Formula & Symmetry & Functional & Mean atomic volume [Å3/atom] & measured \\
\hline
tetragonal CaSb$_{2}$Se$_{2}$F$_{4}$ & I4/mmm, no. 139 & r2SCAN meta-GGA & 16.8 & - \\
tetragonal SrGa$_{4}$ & I4/mmm, no. 139 & r2SCAN meta-GGA & 21.0 & volume 21.19 Å³/atom (diffraction) \\
tetragonal CuIn$_{2}$AsTe$_{2}$ & I-4m2, no. 119 & HSE06 hybrid DFT & 29.8 & - \\
tetragonal Nd$_{2}$NiSb$_{4}$ & P-4m2, no. 115 & r2SCAN+rVV10 & 26.1 & - \\
CaAlF5 & P21/c & r2SCAN meta-GGA & 12.9 & CaAlF5 (C2/c): volume 13.09 Å³/atom (diffraction) \\
orthorhombic FeCo$_{5}$ & Cmmm, no. 65 & r2SCAN meta-GGA & 11.0 & - \\
monoclinic Ca$_{8}$Y$_{7}$Bi$_{8}$RhSe$_{32}$ & C2/m, no. 12 & HSEsol & 27.6 & - \\
orthorhombic MgNiSnO$_{4}$ & Imma, no. 74 & r2SCAN meta-GGA & 11.4 & - \\
orthorhombic ordered ZrI$_{1.5}$Cl$_{1.5}$ & Amm2, no. 38 & r2SCAN+rVV10 & 33.9 & - \\
Ba3Mn2RuO9 & R-3m & r2SCAN meta-GGA & 13.3 & - \\
Ba2CdAs2 & Cmc21 & optB86b-vdW & 32.1 & volume 32.18 Å³/atom (150 K, diffraction) \\
tetragonal CaSmAlO$_{4}$ & I4mm, no. 107 & HSE06 hybrid DFT & 11.5 & - \\
tetragonal RbAg$_{5}$Se$_{3}$ & P4/nbm, no. 125 & r2SCAN meta-GGA & 22.9 & volume 22.83 Å³/atom (diffraction) \\
rhombohedral Y$_{15}$AlZr$_{16}$O$_{56}$ & R-3m, no. 166 & r2SCAN meta-GGA & 13.1 & - \\
Cs8Hg7NiH8F48 & Cm & r2SCAN meta-GGA & 16.3 & - \\
Ti2VO4 & Fdd2 & r2SCAN+U & 10.6 & - \\
orthorhombic Cr$_{2}$C & Pnnm, no. 58 & r2SCAN meta-GGA & 10.6 & - \\
monoclinic SrNdCuGaO$_{5}$ & Cm, no. 8 & r2SCAN meta-GGA & 13.3 & - \\
tetragonal Zr$_{6}$TlAl & P4/mmm, no. 123 & r2SCAN meta-GGA & 21.7 & - \\
hexagonal TaS & P-6m2, no. 187 & r2SCAN meta-GGA & 15.3 & - \\
GdFeSi & P4/nmm & r2SCAN meta-GGA & 17.9 & - \\
tetragonal PbHfO$_{3}$ & I4/m, no. 87 & r2SCAN meta-GGA & 17.0 & PbHfO3 (Pbam): volume 14.10 Å³/atom (100 K, diffraction) \\
cubic Zn$_{3}$BeSe$_{4}$ & P-43m, no. 215 & DFT-LDA & 20.2 & - \\
cubic Pb$_{31}$SnSe$_{32}$ & Pm-3m, no. 221 & r2SCAN+rVV10 & 28.9 & - \\